Simulation summary

compound	symmetry	system	functional	remark	result	experiment
C2MoTa	P4/mmm, tetragonal	-	PET-OMat-S (machine-learned potential)	-	lowest optical phonon at the zone centre (negative if imaginary) 71.43 cm⁻¹	-
HfO4Sn	Cmmm, orthorhombic	-	WC	without LO-TO splitting	highest zone-center phonon 757 cm⁻¹	-
Mn4HgPb	P-6m2	-1.2% biaxial strain in the (10-10) plane	revTPSS	-	density of states within about 0.2 eV of the Fermi level 0.800 states/eV per atom; spin polarisation near the Fermi level 13.17 %; largest spin moment on one atom 3.552 μB	-
O9ReW2	Cmmm, orthorhombic	-	PBEsol	doubtful: it includes the strain energy of another functional's geometry	formation energy -2.00 eV per atom	-
Co8Ti3V	R3m, rhombohedral	-	PBE	-	volume 12.1 Å³ per atom	-
cubic perovskite O3SnTi	-	-	LDA	-	bulk modulus 205 GPa	O3SnTi (R-3): bulk modulus = 23 GPa (synchrotron powder diffraction in a diamond anvil cell to 19 GPa)
NaAu3Se2	P-3m1	-	vdW-DF-cx	-	volume 25.2 Å³ per atom	-
ordered Hf0.75Zr0.25O2	P-1, triclinic	ordered, space group P-1, 41% unlike pairs	MACE-MPA-0 (machine-learned potential)	-	formation energy -3.68 eV per atom	-
BaAgBi	P63/mmc	-	PBEsol	without LO-TO splitting	highest zone-center phonon 130 cm⁻¹	-
Cl6LaPr	P-6, hexagonal	under biaxial strain of +2.4% in the (0001) plane, other dimensions fixed	HSE06	-	largest spin moment on one atom 1.906 μB	-
S6SnTiV	-	freestanding sheet, +2% in-plane biaxial strain	r2SCAN	-	magnetic moment 0.11 μB per atom	-
ferric oxychloride (FeOCl)	-	freestanding sheet	r2SCAN	-	electron affinity 6.45 eV	-
CoMnNi3Pt3	P-4m2, tetragonal	-	SevenNet-l3i5 (machine-learned potential)	-	elastic constant C44 118.3 GPa; Poisson's ratio (Hill average) 0.323; longitudinal speed of sound in a polycrystal 4.828 km/s; transverse speed of sound in a polycrystal 2.467 km/s; elastic Debye temperature 349.7 K	-
Ga2BAl3N6	P31m	+1% biaxial strain in the (0001) plane	LDA	-	hole mass (harmonic mean over directions) 0.588 m_e	-
AgLi2F3	I4/mmm	on the lattice of NaLi2F3	PBE	-	theoretical band gap 0.62 eV	-
Ag2Cu7NiPt2	Pmm2, orthorhombic	+2% biaxial strain parallel to (001)	AM05	-	density of states within about 0.4 eV of the Fermi level 0.454 states/eV per atom	-
BiSbSe3	-	freestanding sheet, +2% in-plane biaxial strain	PBEsol	-	lowest optical phonon at the zone centre (negative if imaginary) 45.20 cm⁻¹	-
indium sulphide (In2S3)	Imm2, orthorhombic	-	HSE06@PBE	-	theoretical band gap 1.81 eV	In2S3 (β, I41/amd): band gap = 2.0 eV (direct)
Co5Ge2Si3	P4/mmm	at 2 GPa	r2SCAN	-	density of states within about 0.2 eV of the Fermi level 0.305 states/eV per atom; spin polarisation near the Fermi level -12.56 %; largest spin moment on one atom 0.914 μB	-
HfO8SiTiZr	P2, monoclinic	-2% biaxial strain parallel to (100)	PBEsol	-	energy relative to the unstrained cell 6.975 meV/atom; mean in-plane stress, positive in tension -4.517 GPa	-
ordered Ge0.4Si0.6	R3m, rhombohedral	+3% biaxial strain parallel to (0001)	GFN1-xTB (tight binding)	-	volume 23.8 Å³ per atom	-
DyYN2	P4/mmm	-	PBEsol	-	formation energy -1.82 eV per atom	-
ordered Zn0.5Hg0.5Br2	-	freestanding sheet, +2.4% in-plane biaxial strain	PBE	-	hole mass (harmonic mean over directions) 1.006 m_e; energy relative to the unstrained cell 6.220 meV/atom; mean in-plane stress, positive in tension 0.880 N/m	-
Bi4FeNb10Sb	I422, tetragonal	-	PBE	-	volume 19.8 Å³ per atom	-